Computed values

At the PET-OMat-S (machine-learned potential) level, rhombohedral Na2MgSnCl6 [R3, rhombohedral] shows a volume of 26.1 Å³ per atom. According to r2SCAN meta-GGA, Fe2GaC [P-6m2] (-1% biaxial strain in the (10-10) plane) has a volume of 10.4 Å³ per atom. At the PET-OMat-S (machine-learned potential) level, tetragonal Ta2Ge [I4/mmm, tetragonal] shows a volume of 17.3 Å³ per atom. According to MACE-MPA-0 (machine-learned potential), Ag3PTe4 [P-43m] has a volume of 31.5 Å³ per atom. According to PET-OMat-S (machine-learned potential), cubic PuRu [Pm-3m, cubic] (+2.4% uniaxial strain along [110]) has a volume of 19.3 Å³ per atom. When unstrained PuRu (Pm-3m) is measured, the volume is 19.03 Å³/atom (diffraction). At the HSE03 level, tetragonal Sc3Cu4 [I4/mmm, tetragonal] shows a volume of 16.7 Å³ per atom. At the PET-OMat-S (machine-learned potential) level, monoclinic Ru3Al5 [C2/m, monoclinic] shows a volume of 14.0 Å³ per atom. According to AM05, cubic Ca3ZnO [Pm-3m, cubic] (+2% biaxial strain in the (110) plane) has a volume of 22.3 Å³ per atom. According to DFT (PBEsol), tetragonal Ta2Nb5 [I4/mmm, tetragonal] (-2% biaxial strain in the (001) plane) has a volume of 17.2 Å³ per atom. At the r2SCAN meta-GGA level, tetragonal ordered InAs0.875Sb0.125 [P-4m2, tetragonal] shows a volume of 29.3 Å³ per atom. At the r2SCAN meta-GGA level, monoclinic Ag2ZnSiS4 [Pc, monoclinic] (+1.5% uniaxial strain along [001]) shows a volume of 20.9 Å³ per atom. At the BLYP+U level, KBiF6 [R-3] shows a volume of 18.0 Å³ per atom. As measured, KBiF6 (P-4c2) has a volume of 17.33 Å³/atom (diffraction). According to HSE06 hybrid DFT, hexagonal Zr3Ru3Ge2Si [P-62m, hexagonal] has a volume of 16.0 Å³ per atom. According to PET-OMat-S (machine-learned potential), CeRu4Sb12 [Im-3] has a volume of 24.2 Å³ per atom. At the r2SCAN meta-GGA level, Rh5TlAl4 [P4/mmm] shows a volume of 14.1 Å³ per atom. According to DFT (PBEsol), orthorhombic NbB [Pnma, orthorhombic] has a volume of 11.2 Å³ per atom. Experiment gives NbB (Cmcm) a volume of 11.39 Å³/atom (diffraction). According to r2SCAN meta-GGA, orthorhombic WNi2 [Cmcm, orthorhombic] has a volume of 12.2 Å³ per atom. At the HSE06 hybrid DFT level, AlGaP2Te4Se4 [P1] (+1% uniaxial strain along [100]) shows a volume of 31.0 Å³ per atom. According to DFT (PBEsol), Ga6IrTeSe [P-62c] has a volume of 19.7 Å³ per atom. According to PET-OMat-S (machine-learned potential), rhombohedral Cd3SnZnTe5 [R3m, rhombohedral] has a volume of 28.6 Å³ per atom. According to r2SCAN meta-GGA, NaCaScF6 [P3] has a volume of 11.2 Å³ per atom. At the HSE06+D3(BJ) level, orthorhombic C6H4FN3 [Fdd2, orthorhombic] shows a volume of 10.9 Å³ per atom. At the AM05 level, trigonal AsSe2 [P-3m1, trigonal] shows a volume of 21.2 Å³ per atom. According to r2SCAN+D3(BJ)+SOC, TaW5 [C2/m] has a volume of 16.0 Å³ per atom.